First-principles data

rocksaline MgMoN2, (10-10)-plane biaxial strain: +1.5% by vdW-DF3-opt1 -> volume 9.8 Å³ per atom [experiment: unstrained MgMoN2 (P63/mmc): volume = 9.68 Å³/atom (298 K, diffraction)]
rhenium in Pm-3n by HSE06 hybrid DFT -> volume 14.7 Å³ per atom [experiment: Re (P63/mmc): volume = 14.71 Å³/atom (diffraction)]
HfSiC2 in P6_3mc by r2SCAN meta-GGA -> volume 13.1 Å³ per atom
AgGa2AsTe2 in I-4m2 by mBEEF -> volume 27.9 Å³ per atom
ZrAuZn2 in F-43m by PET-OMAD-S (machine-learned potential) -> volume 16.5 Å³ per atom
Ag6In in C2/m by r2SCAN+SOC -> volume 17.9 Å³ per atom
Zr2CO in R3m by PET-OMAD-S (machine-learned potential) -> volume 12.5 Å³ per atom
SrMg2Se3 in Immm by DFT (PBEsol) -> volume 23.5 Å³ per atom
silver(II) sulfate in P-1, (010)-plane biaxial strain: -3% by DFT (PBEsol) -> volume 13.6 Å³ per atom
MgCd2Zn5Se8 in P3m1 by DFT (PBEsol) -> volume 24.2 Å³ per atom
AlHfBi in P4/nmm by PET-OMat-S (machine-learned potential) -> volume 23.5 Å³ per atom
Y2ZrIr3 in P-3m1 by r2SCAN meta-GGA -> volume 19.3 Å³ per atom
Rb2CdZrO4 in I-4 by DFT (PBEsol) -> volume 19.7 Å³ per atom
ordered Ge0.5Si4.5C in Pmm2, +1.6% axial strain in the [100] direction by r2SCAN meta-GGA -> volume 16.7 Å³ per atom
cubic Cs2NaAlF6 in Fm-3m, +2% biaxial strain in the (001) plane by PET-OMat-S (machine-learned potential) -> volume 17.0 Å³ per atom [experiment: unstrained Cs2NaAlF6 (R-3m): volume = 16.46 Å³/atom (diffraction)]
SrCuAl3 in Fmm2 by SCAN+rVV10 -> volume 19.9 Å³ per atom